First-principles data

DFT-PBEsol predicts that Nb3W3AlSn (space group R3, rhombohedral) has a formation enthalpy of -0.08 eV atom⁻¹. DFT-PBEsol gives Au2SiS3 (space group Cmc21, orthorhombic) a density of 6.198 g cm⁻³, a mean nearest-neighbour distance of 2.200 Å, a unit cell dimension a of 12.23 Å, a b-axis length of 7.783 Å, a lattice parameter c of 5.834 Å and an avg. NN distance at the Au site (4 neighbors) of 2.620 Å. DFT (LDA) gives In4P2AsSb (space group P-4m2, tetragonal) a formation enthalpy of -0.15 eV atom⁻¹. OFR2 gives Ti2TaAl3 (space group Cmmm, orthorhombic) an atomic volume of 16.0 Å³/atom. DFT-PBEsol gives RuRh7 (space group Fm-3m, cubic) a Voigt–Reuss–Hill shear modulus of 179.0 GPa, an isotropic Young's modulus in the Voigt–Reuss–Hill (VRH) scheme of 448.5 GPa, an elastic stiffness c11 of 483.1 GPa, an elastic stiffness c12 of 212.7 GPa, an elastic stiffness c44 of 215.9 GPa and an isotropic Poisson ratio (VRH) of 0.253. PET-OMAD-S (machine-learned potential) predicts that HfPb2GeO8 (space group Cmmm) has a lowest q = 0 optical phonon frequency ν_opt (minus sign if imaginary) of 56.10 cm⁻¹, a mean κ_lat (T = 300 K) of 6.799 W/(m·K) and a mean κ_lat of the monoisotopic crystal at T = 300 K of 6.824 W/(m·K). DFT-r2SCAN gives HfTi2CuAu2Al3 (space group Amm2) an atomic volume of 16.6 Å³/atom. r2SCAN+D3(BJ) predicts that In3AlNSb3 (space group Amm2, orthorhombic) ([010], [001] shear strain component = +1.5%) has a DOS near EF (about ±0.2 eV) of 0.203 states/eV per atom, a strain energy per atom of 0.464 meV/atom and a tangential stress of 0.371 GPa. PET-OMat-S (machine-learned potential) predicts that Ni2TaAl3 (space group Cmmm, orthorhombic) has an atomic volume of 13.8 Å³/atom. r2SCAN+rVV10 predicts that Mn8SeTe7 (space group P3m1, trigonal) (remark: not the ground state) has a theoretical energy gap of 0.65 eV. rVV10 gives hafnium tritelluride (space group P21/m, monoclinic) an atomic volume of 30.3 Å³/atom. r2SCAN+D3(BJ) gives RbCsMgBrCl3 (space group I4mm, tetragonal) an electron effective mass m* of 0.40 m_e. DFT-r2SCAN gives ScInGa2N4 (space group C2/m, monoclinic) a density of 6.902 g cm⁻³, a mean nearest-neighbour distance of 2.160 Å, a unit cell dimension a of 10.31 Å, a b-axis length of 3.134 Å, a lattice parameter c of 5.372 Å and a β (conventional cell) of 100.0 °. PBEsol+DMFT predicts that Rh2PdZn3 (space group P4/mmm, tetragonal) has a maximum dynamically screened moment of a d shell in the paramagnetic state of 0.069 μB, a maximum instantaneous local moment of a d shell of 1.042 μB and a quasiparticle mass renormalisation of 1.128. PBEsol+DMFT gives titanium nitride bromide (space group R-3m, rhombohedral) (uniaxial [11-20] strain of -1%) a maximum dynamically screened moment of a d shell in the paramagnetic state of 0.022 μB and a maximum instantaneous local moment of a d shell of 1.316 μB. vdW-DF-cx predicts that lithium niobite (space group R3m, rhombohedral) has an atomic volume of 9.7 Å³/atom. In the lab, LiNbO2 (P63/mmc) shows a volume of 9.66 Å³/atom (diffraction). DFT-r2SCAN gives Sn5C4Ge (space group I-4m2) a lowest q = 0 optical phonon frequency ν_opt (minus sign if imaginary) of 53.23 cm⁻¹. DFT-HSE06 predicts that AgCuHfSe3 (space group Cmcm, orthorhombic) (with the lattice vectors of InCuHfSe3) has a theoretical energy gap of 0.79 eV. PET-MAD-S 1.6+D3(BJ) (machine-learned potential) gives Li2HgSiS2Se2 (space group Fmm2, orthorhombic) a lowest q = 0 optical phonon frequency ν_opt (minus sign if imaginary) of 42.45 cm⁻¹. SevenNet-0 (machine-learned potential) gives CdBe6S7 (space group R3m, rhombohedral) (remark: without LO-TO splitting) a highest-frequency Γ mode without LO–TO splitting of 623 cm⁻¹. DFT-HSE06 gives K2PtS2 (space group Immm, orthorhombic) (biaxially strained by +1% in the (010) plane) a theoretical smallest direct gap of 3.053 eV. DFT (LDA) predicts that LaAlSi (space group P-6m2) has an atomic volume of 21.8 Å³/atom. r2SCAN+D4 predicts that InBSb2 (space group P-4m2, tetragonal) (uniaxial [100] strain of +2%) has a DOS near EF (about ±0.2 eV) of 0.088 states/eV per atom, a strain energy per atom of 2.607 meV/atom and an axial stress under uniaxial loading (tensile positive) of 1.544 GPa. PBEsol+SOC gives FeRh3AlGa (space group I4/mmm, tetragonal) a magnetic moment per atom of 0.69 μ_B/atom. PBEsol+DMFT predicts that Ta3NbNi2 (space group Fmm2, orthorhombic) has a maximum dynamically screened moment of a d shell in the paramagnetic state of 0.126 μB, a maximum instantaneous local moment of a d shell of 1.743 μB and a quasiparticle mass renormalisation of 1.079. DFT-r2SCAN gives Ga4AsSb3 (space group Pmm2, orthorhombic) a formation enthalpy of -0.27 eV atom⁻¹. SevenNet-l3i5 (machine-learned potential) predicts that SrOs2O6 (space group P-31m, trigonal) has a lowest q = 0 optical phonon frequency ν_opt (minus sign if imaginary) of 98.99 cm⁻¹. DFT (LDA) gives Ca2Y2AgAuTe6 (space group Amm2, orthorhombic) (biaxially strained by +1% in the (001) plane) a theoretical smallest direct gap of 0.834 eV. DFT-PBEsol gives Ge3C (space group R-3m, rhombohedral) a theoretical energy gap of 0.00 eV. DFT-r2SCAN predicts that CrTiAs2 (space group P-3m1) (on the lattice of CrHfAs2) has a magnetic moment per atom of 0.00 μ_B/atom. GW (G0W0 from HSE06) predicts that lithium tetraselenophosphate (space group Pmn21, orthorhombic) has a theoretical smallest direct gap of 3.846 eV. HSE06+D3(BJ) predicts that Cu2MoBr6 (space group R-3, rhombohedral) ((0001) in-plane biaxial strain of +2.4%, no out-of-plane cell relaxation) (remark: doubtful) has a theoretical energy gap of 0.44 eV.